Hf₂S [P6₃/mmc, No. 194] by DFT-PBE => mean density of states in a window of roughly ±0.2 eV centred on EF 0.440 states/eV per atom
Zn₂SeTe [P3m1, No. 156] by DFT (LDA) (remark: without LO-TO splitting) => maximum zone-center phonon frequency (no LO-TO splitting) 223 1/cm
Sr₂CuO₂Br₂ [I4/mmm, No. 139], +2.25% uniaxial strain along [001], other dimensions held by r²SCAN+D3(BJ) => mean nearest-neighbor separation 2.480 Å, minimum first-shell distance around Br 3.099 Å, d_max from Br to its first coordination shell 3.147 Å
wolframite-type ScTaO₄ [P2/c, No. 13], at 5 GPa by DFT-PBE => cell length a 4.809 Å, unit cell dimension b 5.687 Å, lattice parameter c 5.111 Å, density ρ 6.890 g/cc, mean nearest-neighbor separation 1.958 Å, average distance from the Sc site to its 8 nearest neighbors 2.384 Å
Zn6B2C3O3 [Pmm2] by MACE-MPA-0 (machine-learned potential) => lowest optical phonon frequency at Γ (imaginary shown as negative) -222.2 1/cm
InGaZnO4 [R3m], -3% uniaxial strain along [0001] by DFT-PBEsol => strain energy 5.929 meV/atom, uniaxial stress (tension positive) -5.178 GPa
GeSi4 [Cm] by HSE06@PBE => calculated band gap 1.13 eV; vs experimental value: Si0.8Ge0.2 (alloy, amorphous): optical gap 1.62 eV (film, hydrogenated (a-Si1-xGex:H), glow discharge)
PtS2, sheet, on the lattice of PtSe2 by DFT-r2SCAN => conduction band minimum below the vacuum level 4.87 eV
ScSbSeTe2 [Imm2] by DFT-PBEsol => density ρ 6.183 g/cc, mean nearest-neighbor separation 2.851 Å, cell length a 3.811 Å, unit cell dimension b 5.738 Å, lattice parameter c 24.61 Å, average distance from the Sc site to its 6 nearest neighbors 2.836 Å
Ir₄Cd [R-3m, No. 166] by vdW-DF => calculated band gap 0.00 eV
VFeP₂S₆ [C2, No. 5], +2% biaxial strain in the (001) plane by r²SCAN+rVV10 => largest on-site spin moment 3.324 Bohr magnetons
RuNiCuAl₃ [Amm2, No. 38] by AM05 => volume 12.6 Å3/atom
BaCaTi₂O₆ [P4/mmm, No. 123], on the lattice of BaCaHf2O6 by DFT-PBE => mean nearest-neighbor separation 2.217 Å, average distance from the Ti site to its 6 nearest neighbors 2.075 Å
Sn₂OF₂ [C2/m, No. 12], -0.8% biaxial strain in the (100) plane by DFT-HSE06 (remark: doubtful: the cell may not be fully relaxed) => calculated band gap 3.25 eV
alpha-AgF₂, +1% biaxial strain in the (001) plane by r²SCAN+D3(BJ) => d_max from Ag to its first coordination shell 2.099 Å, strain perpendicular to the (001) plane -1.346 %
wurtzite InSb by DFT-PBEsol => lowest optical phonon frequency at Γ (imaginary shown as negative) 27.95 1/cm
HfSn3S2Se6 [P3m1], +1.6% biaxial strain in the (0001) plane, other dimensions held by PBE+D3(BJ) => calculated smallest valence-to-conduction band gap at the same k-point 0.953 eV
NiSi [Pmmn, No. 59], +2.4% uniaxial strain along [010] by PET-OMat-S (machine-learned potential) => volume 11.6 Å3/atom; vs experimental value: unstrained NiSi (Pnma): volume 12.15 Å³/atom (diffraction)
Ni₆InAs [P4/mmm, No. 123], +2.4% biaxial strain in the (100) plane, other dimensions held by DFT-PBEsol (remark: doubtful) => mean density of states in a window of roughly ±0.2 eV centred on EF 0.631 states/eV per atom
C14 ScFe2 [P63/mmc], spins ferromagnetic by WC => mean density of states in a window of roughly ±0.4 eV centred on EF 0.959 states/eV per atom, spin polarization near EF 3.38 %, largest on-site spin moment 1.454 Bohr magnetons
BaSrTi₂O₆ [Pm, No. 6] by DFT-PBE => calculated smallest valence-to-conduction band gap at the same k-point 2.714 eV; vs experimental value: BaSrTi2O6 (alloy, Pm-3m): smallest direct gap 3.96 eV (film, optical transmittance)
rocksalt TaC [Fm-3m, No. 225] by DFT-PBEsol => elastic stiffness coefficient c44 181.9 GPa, Poisson's ratio (Hill) 0.229, longitudinal wave speed cL in a polycrystal 6.679 km s⁻¹, transverse sound velocity vt of the polycrystalline aggregate 3.960 km s⁻¹, elastic-constant Debye temperature TD 587.7 K; vs experimental value: C44 153 GPa (B1, single crystal, ultrasonics), Poisson's ratio 0.24 (experiment of Brown et al. 1966), Debye temperature 573 K (from elastic constants, per gram-atom of alloy)
Na2Pb2Cl3I3 [P-4m2], at 1 GPa by DFT-PBE => calculated band gap 1.77 eV
Ge₂Bi₂Te₅ [Cm, No. 8] by DFT-HSE06 => calculated smallest valence-to-conduction band gap at the same k-point 0.542 eV
Al₅As₄Sb [R3m, No. 160] by MACE-MPA-0+D3(BJ) (machine-learned potential) => bulk modulus B 83 GPa
SrGaGeH [P3m1], +2% biaxial strain in the (10-10) plane by PET-OMat-S+D3(BJ) (machine-learned potential) => lowest optical phonon frequency at Γ (imaginary shown as negative) 115.6 1/cm
TiSi₂O₆ [C2, No. 5], +0.8% biaxial strain in the (001) plane by PET-MAD-S 1.6+D3(BJ) (machine-learned potential) => strain energy 0.350 meV/atom, average of the two in-plane principal stresses (tension taken as positive) 0.488 GPa
CdZnS₂ [P3m1, No. 156], +3% biaxial strain in the (11-20) plane by DFT (LDA) => orientationally averaged effective hole mass (harmonic average) 0.404 mₑ, strain energy 13.90 meV/atom, average of the two in-plane principal stresses (tension taken as positive) 3.463 GPa
InTaO₄ [Cmc2₁, No. 36] by DFT-PBE => formation energy from the elements -2.24 eV/atom
SiGe₃S₈ [C2, No. 5] by DFT-PBE => average distance from the S site to its 2 nearest neighbors 2.231 Å
Ru₂RhNi [P3m1, No. 156] by PET-OMat-S (machine-learned potential) => elastic stiffness coefficient c44 92.54 GPa, Poisson's ratio (Hill) 0.297, longitudinal wave speed cL in a polycrystal 5.974 km s⁻¹, transverse sound velocity vt of the polycrystalline aggregate 3.210 km s⁻¹, elastic-constant Debye temperature TD 451.1 K
TiSSe, two-dimensional (2D) nanosheet by DFT-PBEsol (remark: doubtful) => work function φ 5.44 eV